Computed values

r²SCAN run on Ru₂PtNi (P4mm), (1 1 0)-oriented surface, film 3.8 angstroms in thickness finished: work function Φ = 5.16 eV
r²SCAN run on VC (P-6m2), (11-20) surface, 5.6 Å film (remark: doubtful) finished: work function Φ = 4.08 eV [measured: VC (Fm-3m): work function 3.8 eV]
r²SCAN run on AgAl (I4₁/amd), (0 0 1)-oriented surface, film 8.4 angstroms in thickness finished: work function Φ = 4.54 eV
GGA-PBE run on Hf₃TiC₂N₂ (P4mm), (1 1 0)-oriented surface, film 4.5 angstroms in thickness finished: work function Φ = 2.68 eV
GGA-PBEsol run on HfTi3N2 (Amm2), (010) surface, 3.5 Å film finished: work function Φ = 3.82 eV
r²SCAN run on CrSi2-type TaGe₂, (0001)-oriented surface, film 13.5 angstroms in thickness finished: work function Φ = 4.44 eV
PBE+rVV10L run on SnSi, (100) thin film, ca. 11 Å thick, outermost silicon exchanged for aluminum finished: work function Φ = 4.24 eV
GGA-PBEsol run on AgO (I4₁/a), (0 0 1)-oriented surface, film 9.2 angstroms in thickness finished: work function Φ = 5.05 eV
rSCAN run on TiTaSi4 (P21/m), (010) surface, 5.4 Å film finished: work function Φ = 4.69 eV
GGA-PBEsol run on TiS (P-6m2), (11-20)-oriented surface, film 9.7 angstroms in thickness finished: work function Φ = 3.63 eV
GGA-PBEsol run on rock-salt CdO, (1 1 0)-oriented surface, film 5.0 angstroms in thickness finished: work function Φ = 4.91 eV
GGA-PBE run on rock-salt NbC (Fm-3m), (001) surface, 8.9 Å film finished: work function Φ = 3.55 eV [measured: NbC (Fm-3m): work function 3.8 eV]
GGA-PBE run on Mn₃Ir (P6₃/mmc), (0001)-oriented surface, film 6.0 angstroms in thickness (remark: doubtful) finished: work function Φ = 5.01 eV
revPBE+SOC run on WMoSi₄, (010) thin film, thickness ≈ 8 Å, indexed as {001} in the underlying tetragonal cell, As substituted for the outermost Si finished: work function Φ = 4.67 eV
GGA-PBE run on CeSn₃, (111) thin film, thickness ≈ 8 Å finished: work function Φ = 3.86 eV
LDA run on MnAu₄ (I4/m), (1 1 0)-oriented surface, film 4.6 angstroms in thickness finished: work function Φ = 5.03 eV
LDA run on L11 NiCu, (11-20)-oriented surface, film 6.2 angstroms in thickness finished: work function Φ = 4.84 eV
PW91 run on Nb₂AsP (Imm2), (0 1 0)-oriented surface, film 8.6 angstroms in thickness finished: work function Φ = 4.65 eV
WC run on NaCl-type HfC, (0 0 1)-oriented surface, film 9.2 angstroms in thickness finished: work function Φ = 3.84 eV [measured: HfC (Fm-3m): work function 4.63 eV]
PBE+D2 run on MgInAl2Si2 (Pmn21), (100) surface, 7.9 Å film finished: work function Φ = 4.12 eV
GGA-PBEsol run on CoNiSi₄ (P4/mmm), (1 0 1)-oriented surface, film 12.3 angstroms in thickness finished: work function Φ = 4.96 eV
GGA-PBEsol run on orthorhombic Mo₂C, (0 1 0)-oriented surface, film 9.0 angstroms in thickness finished: work function Φ = 4.24 eV [measured: Mo2C (phase not stated): work function 4.74 eV]
optB86b-vdW run on HfTaS₂Te₂ (P2/m), freestanding sheet, 1 monolayer finished: work function Φ = 4.77 eV
GGA-PBE run on L12 VPt₃, (1 1 1)-oriented surface, film 9.0 angstroms in thickness finished: work function Φ = 5.22 eV
r²SCAN run on B2 NiAl (Pm-3m), (1 1 0)-oriented surface, film 16.2 angstroms in thickness finished: work function Φ = 4.85 eV [measured: work function 4.81 eV (CsCl structure (B2), (110) face, photoemission low-energy cutoff)]
r²SCAN run on CaSi₂, (11-20) thin film, thickness ≈ 8 Å finished: work function Φ = 3.87 eV
GGA-PBEsol run on TiVO4 (Cmmm), (100) surface, 12.9 Å film finished: work function Φ = 5.72 eV
LDA run on VAsBr (P3m1), freestanding sheet, N = 3 layers (remark: doubtful) finished: work function Φ = 4.11 eV
LDA run on MnP-type ZrTe, (0 0 1)-oriented surface, film 10.5 angstroms in thickness finished: work function Φ = 3.91 eV
LDA run on HfTiSe₄ (C2/m), freestanding sheet, N = 3 layers finished: work function Φ = 5.61 eV
GGA-PBE run on MnFeCo (Fmm2), (1 0 0)-oriented surface, film 4.1 angstroms in thickness finished: work function Φ = 3.54 eV
GGA-PBEsol run on NbV (Cmmm), (0 1 0)-oriented surface, film 4.6 angstroms in thickness finished: work function Φ = 4.04 eV